| Compound | Symmetry | System | Functional | Remark | Result | expt. |
|---|---|---|---|---|---|---|
| BaMgTe4 | P2_1/c | - | LAK | - | mean electron effective mass 0.46 electron masses | - |
| ordered Sn0.5Ge0.5N | P-6m2 | cell parameters taken from ZnGeN2 | rev-vdW-DF2 | - | density of states within about 0.2 eV of the Fermi level 0.465 states/eV per atom | - |
| CsCl-type ITl | Pm-3m | - | rev-vdW-DF2 | - | volume 37.2 Å³ per atom | volume = 36.99 Å³/atom (diffraction) |
| AsO4P | Pnma | biaxially strained by -1.6% in the (001) plane | r²SCAN+rVV10 | - | volume 12.3 Å³ per atom | unstrained AsO4P (Pnma): volume = 12.71 Å³/atom (diffraction) |
| chalcopyrite CuGaSe2 | I-42d | at 3 GPa | DFT-PBE | - | computed band gap 0.17 eV | CuGaSe2 (I-42d) at ambient pressure: band gap = 1.68 eV (bulk) |
| β-HgS | F-43m | - | DFT-HSE06 | - | computed band gap 0.38 eV | HgS (F-43m): optical gap = 0.54 eV (film, absorption edge from transmission and reflection) |
| AgAu3Sb | P2/m | - | DFT-PBEsol | - | volume 20.2 Å³ per atom | - |
| chalcopyrite AgAlTe2 | - | +3% axial strain along [100] at fixed cross-section | DFT (LDA) | - | energy relative to the unstrained cell 5.712 meV/atom; uniaxial stress, positive in tension 2.073 GPa | - |
| NaS2Sm | P4/mmm | biaxially strained by -1.6% in the (001) plane | DFT-PBE | - | density of states within about 0.2 eV of the Fermi level 1.631 states/eV per atom; mean Fermi velocity 0.805 10⁵ m/s; spin polarisation near the Fermi level 99.38 %; largest spin moment on one atom 5.160 μB; energy relative to the unstrained cell 5.440 meV/atom; mean in-plane stress, positive in tension -2.243 GPa | - |
| Mo3Fe3Al2C2 | P-4m2 | at 8 GPa | DFT-PBE | - | density of states within about 0.2 eV of the Fermi level 0.795 states/eV per atom; spin polarisation near the Fermi level -18.16 %; largest spin moment on one atom 1.598 μB | - |
| HfTi3O8 | C2/m | - | HSE06+D3(BJ)-ATM | - | computed smallest direct gap 3.439 eV | - |
| Br4Nb | C2/m | biaxially strained by +4.5% in the (100) plane | DFT (LDA) | - | computed band gap 0.67 eV | - |
| IrO6Sr2V | I4/m | biaxially strained by +2% in the (110) plane | PET-OMAD-S+D3(BJ) (machine-learned potential) | - | energy relative to the unstrained cell 10.11 meV/atom; mean in-plane stress, positive in tension 7.024 GPa | - |
| willemite-II N4Si3 | - | - | DFT-PBEsol | - | volume 9.6 Å³ per atom | N4Si3 (P63/m): volume = 10.39 Å³/atom (150 K, diffraction) |
| CuGa8Y2 | P4/mmm | +1% axial strain along [100] at fixed cross-section | DFT-r2SCAN | - | mean distance to the nearest neighbour 2.760 Å; shortest distance from Cu to its first shell of neighbours 2.522 Å; longest distance from Cu to its first shell of neighbours 2.540 Å | - |
| 3R-AlCuO2 | - | - | DFT-PBEsol | - | volume 9.9 Å³ per atom | volume = 10.04 Å³/atom (diffraction) |
| NbP | I4_1md | - | DFT-r2SCAN | - | volume 16.1 Å³ per atom | - |
| BaCd2Sb2 | P-3m1 | cell parameters taken from BaCd2As2 | PET-OMAD-S (machine-learned potential) | without LO-TO splitting | highest zone-center phonon frequency 181 cm⁻¹ | - |
| BaHgPb | C2/m | biaxially strained by +1.5% in the (001) plane | DFT-PBE | - | volume 35.6 Å³ per atom | - |
| K2O6TiW | P4/mmm | - | SevenNet-0 (machine-learned potential) | without LO-TO splitting | highest zone-center phonon frequency 786 cm⁻¹ | - |
| AuI4Li | P2_1/c | biaxially strained by +1% in the (001) plane | PET-OMAD-S+D3(BJ) (machine-learned potential) | - | volume 29.6 Å³ per atom | unstrained AuI4Li (P21/c): volume = 33.09 Å³/atom (diffraction) |
| AlNi2Ti | Fm-3m | - | revPBE | - | computed band gap 0.00 eV | band gap = 0 eV (Heusler, a metal, no gap) |
| ordered In0.5Al1.5O3 | R3 | biaxially strained by -0.75% in the (10-10) plane | PET-MAD-S 1.6+D3(BJ) (machine-learned potential) | - | volume 9.3 Å³ per atom | - |
| AlNTi3 | Pm-3m | biaxially strained by +1.5% in the (001) plane | DFT-PBE | - | energy relative to the unstrained cell 2.914 meV/atom; mean in-plane stress, positive in tension 2.605 GPa | - |